Simulation summary

crystal & space group & system & functional & result & observed \\
\hline
Cu$_3$Ga & Fm$\bar{3}$m & - & DFT (r2SCAN) & density of electronic states g(E) within roughly 0.2 eV on either side of the Fermi level 0.258 states/eV per atom; Fermi velocity averaged over the Fermi surface 12.21 10⁵ m/s & - \\
SrCd2Sn2 & P21/m & - & DFT-LDA & density of electronic states g(E) within roughly 0.2 eV on either side of the Fermi level 0.194 states/eV per atom & - \\
La$_4$ZnAg$_2$Ga & R$\bar{3}$m & - & DFT (PBEsol) & density of electronic states g(E) within roughly 0.2 eV on either side of the Fermi level 1.139 states/eV per atom & - \\
WNi$_2$ & I4/mmm & at the lattice parameters of NbNi$_2$ & DFT-LDA & density of electronic states g(E) within roughly 0.2 eV on either side of the Fermi level 0.653 states/eV per atom; Fermi velocity averaged over the Fermi surface 1.759 10⁵ m/s & - \\
Pt$_4$AgPdPb$_2$ & C2/m & at the lattice parameters of Pt$_4$AgPdGe$_2$ & OFR2 & density of electronic states g(E) within roughly 0.2 eV on either side of the Fermi level 0.326 states/eV per atom & - \\
IrCoAl$_2$ & P4/mmm & under biaxial strain of +3% in the (001) plane, other dimensions fixed & MS1 & density of electronic states g(E) within roughly 0.2 eV on either side of the Fermi level 0.245 states/eV per atom; Fermi velocity averaged over the Fermi surface 5.544 10⁵ m/s; spin polarization near the Fermi level 23.34 %; maximum atom-resolved spin moment 0.680 Bohr magnetons; strain energy per atom 32.98 meV/atom; mean in-plane stress (negative in compression) 13.18 GPa & - \\
NiAgCu$_6$ & P2/m & at a pressure of 2.5 GPa & DFT-LDA & density of electronic states g(E) within roughly 0.2 eV on either side of the Fermi level 0.355 states/eV per atom & - \\
MgSc$_2$TiO & P4/mmm & at the lattice parameters of MgSc$_2$ZrO & vdW-DF-C09 & density of electronic states g(E) within roughly 0.2 eV on either side of the Fermi level 0.787 states/eV per atom & - \\
BaZnAlGa$_2$ & Imm2 & - & DFT (r2SCAN) & density of electronic states g(E) within roughly 0.2 eV on either side of the Fermi level 0.338 states/eV per atom; shear modulus (VRH average) 37.02 GPa; Hill Young's modulus E$_H$ 90.53 GPa; ν$_H$ 0.223; speed of sound (longitudinal, polycrystalline) 4.328 km/s; transverse elastic wave velocity in the polycrystal 2.586 km/s & - \\
NiCu$_4$Ag$_2$In$_2$ & C2/m & - & DFT (r2SCAN) & density of electronic states g(E) within roughly 0.2 eV on either side of the Fermi level 0.349 states/eV per atom & - \\
Co$_4$Ru$_5$ & I4/mmm & - & mTASK & density of electronic states g(E) within roughly 0.2 eV on either side of the Fermi level 1.130 states/eV per atom & - \\
ScNb3C2P2 & P3m1 & +1% uniaxial strain along [1-100] & r²SCAN+D3(BJ) & density of electronic states g(E) within roughly 0.2 eV on either side of the Fermi level 0.218 states/eV per atom & - \\
Ti3Cu4 & I4/mmm & - & PBEsol+SOC & density of electronic states g(E) within roughly 0.2 eV on either side of the Fermi level 0.522 states/eV per atom; maximum atom-resolved spin moment 0.288 Bohr magnetons; largest absolute orbital contribution to an atom's magnetic moment 0.003 Bohr magnetons & ordered moment = 0.17 μB (single crystal, for Ti, 5 K, single-crystal neutron diffraction) \\
ScAgZn2 & Fm-3m & - & DFT (r2SCAN) & density of electronic states g(E) within roughly 0.2 eV on either side of the Fermi level 0.354 states/eV per atom; Fermi velocity averaged over the Fermi surface 6.226 10⁵ m/s & - \\
CdAl2C & P63/mmc & on the lattice of GaAl2C & r²SCAN+D4 & density of electronic states g(E) within roughly 0.2 eV on either side of the Fermi level 0.298 states/eV per atom & - \\
Pb$_5$Si$_4$C & Imm2 & at the lattice parameters of Sn$_5$Si$_4$C & DFT (PBEsol) & density of electronic states g(E) within roughly 0.2 eV on either side of the Fermi level 0.411 states/eV per atom & - \\
Sb$_2$S$_2$Te & I4/mmm & - & DFT (r2SCAN) & density of electronic states g(E) within roughly 0.2 eV on either side of the Fermi level 0.292 states/eV per atom & - \\
IrCo2NiGe4 & Pm & - & WC & density of electronic states g(E) within roughly 0.2 eV on either side of the Fermi level 0.471 states/eV per atom & - \\
TiSiGe & Amm2 & -1.5% equibiaxial strain in (010) & hybrid DFT (HSE06) & density of electronic states g(E) within roughly 0.2 eV on either side of the Fermi level 0.184 states/eV per atom & - \\
Au$_2$AlBO$_4$ & I$\bar{4}$ & at the lattice parameters of Ag$_2$AlBO$_4$ & vdW-DF2 & density of electronic states g(E) within roughly 0.2 eV on either side of the Fermi level 0.517 states/eV per atom & - \\
CoAgInSb & Pmn21 & - & DFT (r2SCAN) & density of electronic states g(E) within roughly 0.2 eV on either side of the Fermi level 0.419 states/eV per atom & - \\
Ag$_2$AuSn & P3m1 & at the lattice parameters of Ag$_2$CuSn & DFT (PBEsol) & density of electronic states g(E) within roughly 0.2 eV on either side of the Fermi level 0.327 states/eV per atom & - \\
tetragonal YC$_2$ & I4/mmm & [100]–[001] shear strain: +3.6% & HISS & density of electronic states g(E) within roughly 0.2 eV on either side of the Fermi level 0.211 states/eV per atom; Fermi velocity averaged over the Fermi surface 10.82 10⁵ m/s; strain energy per atom 1.269 meV/atom; τ 0.825 GPa & - \\
Ti$_3$Mo$_4$ & I4/mmm & - & hybrid DFT (HSE06) & density of electronic states g(E) within roughly 0.2 eV on either side of the Fermi level 0.735 states/eV per atom; shear modulus (VRH average) 87.83 GPa; Hill Young's modulus E$_H$ 227.7 GPa; elastic stiffness c11 390.2 GPa; elastic stiffness c12 96.09 GPa; elastic stiffness c13 112.2 GPa & - \\